DFT results

Measurements on unstrained TeO2 (P41212) find an optical gap of 3.5 eV. When TeO2 [Ima2] (+3% shear deformation between [001] and [100]) is calculated with DFT-HSE06, the computed band gap is 3.90 eV.
When Sc2AuAl3 [P3m1] is calculated with PET-MAD-S 1.6 (machine-learned potential), the volume is 18.5 Å³/atom.
We ran PET-OMat-S (machine-learned potential) on MgIn2GeN4 [I-42m] and found that its elastic constant C44 is 95.19 GPa, its Poisson's ratio (Hill average) is 0.281, its longitudinal speed of sound in a polycrystal is 6.197 km/s, its transverse speed of sound in a polycrystal is 3.418 km/s and its elastic Debye temperature is 470.2 K.
We ran DFT-PBEsol on LiAgScAlS4 [I-4] (on the lattice of LiAgAlGaS4) and found that its elastic constant C33 is 66.83 GPa, its elastic constant C44 is 12.57 GPa, its Poisson's ratio (Hill average) is 0.426, its longitudinal speed of sound in a polycrystal is 4.942 km/s, its transverse speed of sound in a polycrystal is 1.770 km/s and its elastic Debye temperature is 219.8 K.
We ran HSE06+D3 on C8O4Te2 [Pnnm] (+1% biaxial strain in the (001) plane) and found that its computed band gap is 1.66 eV.
When PbCd4S3Se2 [I4mm] is calculated with DFT-r2SCAN, the energy of formation is -0.63 eV/atom.
We ran DFT-HSE06 on NpCuSbO [P4/nmm] (+3.6% shear strain between [110] and [001]) and found that its net moment is 0.81 μB/atom.
We ran SevenNet-0 (machine-learned potential) on Ni3AgCu2Au2 [R3m] and found that its volume is 13.8 Å³/atom.
Experimentally, CdAl2Se4 (I-4) has a band gap of 3.08 eV (13 K, optical energy gap). We ran r²SCAN+D3(BJ) on defect chalcopyrite CdAl2Se4 and found that its computed smallest direct gap is 2.662 eV.
We ran DFT-PBEsol on Mn4Fe2GaSn [Pmmm] and found that its net moment is 1.47 μB/atom.
When Sr3Zn2Sn2 [Immm] is calculated with AM05, the density of states within about 0.2 eV of the Fermi level is 0.451 states/eV per atom.
When Ca4Au2S [P21/m] is calculated with DFT-HSE06, the density of states within about 0.4 eV of the Fermi level is 0.385 states/eV per atom.
We ran r²SCAN+rVV10 on ordered PtS1.5Te0.5 [P3m1] and found that its computed band gap is 0.00 eV.
When UBC [Cmcm] (+1.6% biaxial strain in the (001) plane) is calculated with DFT-HSE06, the computed band gap is 0.00 eV.
When RuFeO3 [R3c] is calculated with GAM (remark: doubtful: the cell isn't fully relaxed), the energy of formation is -0.75 eV/atom.
When Zr3NiO [Cmcm] is calculated with DFT-r2SCAN, the lattice constant a is 3.336 Å, the lattice constant b is 10.95 Å, the lattice constant c is 8.788 Å, the density is 7.212 g/cm³, the mean distance to the nearest neighbour is 2.366 Å and the shortest distance from Zr to its first shell of neighbours is 2.290 Å.